Tl4Sn5Sb8Se24 (C2/m): theory against experiment

Volume
- calculated, r2SCAN+rVV10: 27.46 Å³/atom
- measured: 27.45 Å³/atom (293 K, diffraction)